{"compound": "Zn₃Au₂", "space_group": "P-3m1", "system": "Pd_Au center, 1/18 substitution", "method": "HSE06", "density of states within about 0.4 eV of the Fermi level [states/eV per atom]": 0.313}
{"compound": "Zn₂ZrY", "space_group": "P4/mmm", "method": "PBEsol", "energy of formation [eV per atom]": -0.30}
{"compound": "PdAgO3", "space_group": "Cmmm", "system": "neutral Pd-on-Ag antisite (8-fold site), 30-atom cell, from the pure elements", "method": "r2SCAN", "defect formation energy [eV]": -0.07}
{"compound": "Ni₃IrGe₂", "space_group": "Pmc2₁", "method": "BEEF-vdW", "density of states within about 0.4 eV of the Fermi level [states/eV per atom]": 0.411}
{"compound": "YGeBi", "space_group": "Cmcm", "system": "neutral Y-on-Bi antisite, 30-atom cell", "method": "PBEsol", "density of states within about 0.4 eV of the Fermi level [states/eV per atom]": 0.422}
{"compound": "Al₂CuAgTe₄", "space_group": "I-42m", "system": "(100) facet, 9.1 Å thin film", "method": "HSE06", "electron affinity [eV]": 4.15}
{"compound": "ordered Hg₀.₅Zn₀.₅Se", "space_group": "P3m1", "system": "Ga_Zn center (site 4 of 4), 1/12 substitution", "method": "HSE06", "remark": "doubtful: it includes the strain energy of another functional's geometry", "substitution energy [eV]": 1.31}
{"compound": "Al₄Ni₄CoTi", "space_group": "P1", "system": "neutral v_Ni center (next to 6 Al and 2 Ti), 30-atom supercell, referenced to the pure elements", "method": "LDA", "remark": "doubtful: it includes the strain energy of another functional's geometry", "defect formation energy [eV]": 1.56}
{"compound": "GaSrSb", "space_group": "Pnma", "system": "(010) facet, 9.7 Å thin film", "method": "PBEsol", "ionization potential [eV]": 3.66}
{"compound": "SnSSe", "space_group": "F-43m", "system": "(110) facet, 9.4 Å thin film", "method": "PBEsol", "surface energy [J/m²]": 0.48}
{"compound": "CdGdCsSe₃", "space_group": "Cmcm", "system": "Ga_Cd center, 1/6 substitution", "method": "r2SCAN", "remark": "doubtful", "net spin moment of the cell [μB]": 42, "largest spin moment on one atom [μB]": 6.994}
{"compound": "Er₂Mg", "space_group": "I4/mmm", "method": "PBEsol", "lattice constant a [Å]": 3.629, "lattice constant c [Å]": 13.20, "density [g/cm³]": 6.852, "mean distance to the nearest neighbour [Å]": 3.275, "shortest distance between two atoms [Å]": 3.275}
{"compound": "GeCr₂VS₆", "space_group": "R3", "method": "HSE06", "net moment [μB per atom]": 0.71}
{"compound": "Sn₂Ge₅Se₂Te₅", "space_group": "Cm", "system": "S_Se center (next to 6 Ge), 1/6 substitution", "method": "PET-OMat-S (machine-learned potential)", "substitution energy [eV]": 0.10}
{"compound": "tetragonal BaO2", "space_group": "I4/mmm", "system": "Sc substituting for Ba, 8.33% Sc", "method": "HSE06", "calculated widest gap near the Fermi level [eV]": 2.509, "calculated gap between filled and empty levels [eV]": 2.509, "net spin moment of the cell [μB]": 1, "largest spin moment on one atom [μB]": 0.688}
{"compound": "Pb5SSe3Te", "space_group": "Cm", "system": "neutral Se vacancy (site 1 of 3), 30-atom cell", "method": "GW (G0W0 from PBEsol)", "calculated widest gap near the Fermi level [eV]": 0.540, "calculated gap between filled and empty levels [eV]": 0.540}
{"compound": "TaLaBa₂O₆", "space_group": "R-3", "system": "Ca_Ta center, 1/4 substitution", "method": "PBEsol", "net spin moment of the cell [μB]": 3, "largest spin moment on one atom [μB]": 0.376}
{"compound": "BiLi₂CsBr₆", "space_group": "R-3", "system": "(11-20) facet, 6.9 Å thin film", "method": "HISS", "ionization potential [eV]": 7.76}
{"compound": "EuKSiS₄", "space_group": "P2₁/m", "system": "neutral v_Si center, 28-atom supercell, referenced to the pure elements", "method": "PET-OMat-S (machine-learned potential)", "defect formation energy [eV]": 3.36}
{"compound": "Al₂Ag₃La", "space_group": "P6/mmm", "method": "r2SCAN", "density of states within about 0.4 eV of the Fermi level [states/eV per atom]": 0.534}
{"compound": "CuAg₇", "space_group": "Cmmm", "method": "HSE12s", "density of states within about 0.4 eV of the Fermi level [states/eV per atom]": 0.226}
{"compound": "NiSrF₄", "system": "slab model of the (010) surface, roughly 7 angstroms thick, using the ordered phase's crystallographic axes", "method": "vdW-DF-cx", "remark": "not the ground state", "electron affinity [eV]": 4.77}
{"compound": "BiSnNi", "system": "slab model of the (11-20) surface, ~8 Å thick, indexed on the ordered crystal's axes, outermost Sn replaced by Pb", "method": "PBEsol", "mean distance to the nearest neighbour [Å]": 2.572, "height between the outermost atoms [Å]": 6.931, "distance from a replaced site to the nearest atom of the rest of the film [Å]": 2.692}
{"compound": "Sn₂Si₃C₂Ge₃", "space_group": "I-4m2", "system": "In_Si center (next to 4 C), 1/15 substitution", "method": "r2SCAN", "substitution energy [eV]": -1.22}
{"compound": "LaScNi2Ga2", "space_group": "P-3m1", "system": "neutral Ga-on-Sc antisite, 24-atom cell, from the pure elements", "method": "r2SCAN+rVV10+SOC", "defect formation energy [eV]": 0.99}
{"compound": "Ga₃CuLa", "space_group": "Fmm2", "method": "LDA", "volume [Å³ per atom]": 18.2, "experimental value": "Ga3CuLa (I4mm): volume = 19.17 Å³/atom (293 K, diffraction)"}
{"compound": "VPtSe3Te", "space_group": "Pm", "system": "sheet, 1 layer", "method": "HSE06+D3(BJ)", "net moment [μB per atom]": 0.17}
{"compound": "LaNaC₂O₆", "space_group": "Pmc2₁", "system": "B_C center (site 1 of 2), 1/8 substitution", "method": "r2SCAN", "largest spin moment on one atom [μB]": 0.071}
{"compound": "AuCuF6", "space_group": "P21/c", "system": "(110) surface, 8.6 Å film", "method": "vdW-DF2", "work function [eV]": 8.29}
{"compound": "La6SbBi2As3", "space_group": "C2", "method": "r2SCAN", "density of states within about 0.4 eV of the Fermi level [states/eV per atom]": 0.142}
{"compound": "Al₃NiRhRu", "space_group": "P4mm", "system": "Ga_Al center (next to 6 Al, 4 Ni and 4 Ru), 1/12 substitution", "method": "r2SCAN", "substitution energy [eV]": 0.71}
{"compound": "Al₃Np", "space_group": "Pm-3m", "system": "La_Np center, 1/8 substitution", "method": "PBEsol", "remark": "doubtful: the moment doesn't fit the electron count, so bands are partly filled on this k-mesh", "net spin moment of the cell [μB]": 4.718, "largest spin moment on one atom [μB]": 3.564}